Computed values

compound	symmetry	method	volume [Å³/atom]	measured
ThTi2N4	P21/m	DFT-r2SCAN	13.1	-
Nb2RbCsO6	C2/m	DFT-r2SCAN	17.2	-
MgBaGeSe4	Ama2	r2SCAN+rVV10	29.4	-
RaPt	P63/mmc	DFT-r2SCAN	32.5	-
FeRhSi	P-3m1	r2SCAN+rVV10	12.2	-
elpasolite LuNaCs2Cl6	-	r2SCAN0	30.3	-
AgCuS	P21/m	DFT-r2SCAN	16.9	AgCuS (Pmc21): volume 17.58 Å³/atom (13 K, diffraction)
MgPr2Ge2	P4/mbm	DFT-PBE	25.2	volume 24.42 Å³/atom (diffraction)
Lu5Na2K2CsO10	R-3m	r2SCANh	14.8	-
NaKSO4	I-4	DFT-r2SCAN	15.9	NaKSO4 (P3m1): volume 13.96 Å³/atom (diffraction)
Ba3SnRe2O9	P4/mmm	DFT-r2SCAN	13.5	-
Rh2MgO6	P4_2/mnm	DFT-r2SCAN	10.4	-
KSbAsCl7	Ima2	r2SCAN+rVV10	30.1	-
AgMgSb	P4/nmm	DFT-r2SCAN	22.9	AgMgSb (I-4c2): volume 22.27 Å³/atom (diffraction)
VMnCs2F6	P-6m2	r2SCAN+U	17.1	-
MnCdOF2	Cc	r2SCAN+U	13.7	-